[r2SCAN] CeHfO4 (C2/c): compression modulus = 152 GPa
[r2SCAN] Zr₁₂Sn₃MoO₃₂ (I4̄3m): compression modulus = 224 GPa
[r2SCAN] NiAl8Si7O28 (P1): compression modulus = 137 GPa
[r2SCAN] CaGe(PO₄)₂ (C2/c): compression modulus = 92 GPa
[r2SCAN] PbBiVO5 (P-1): compression modulus = 23 GPa
[r2SCAN] FeSi (Pm-3m): compression modulus = 271 GPa [measured: bulk modulus = 225 GPa (powder, experimental equation of state to 67 GPa)]
[r2SCAN] antiperovskite Ni₃CdC: compression modulus = 203 GPa
[r2SCAN+rVV10] HgCd₂SeS₂ (Cmc2₁): compression modulus = 59 GPa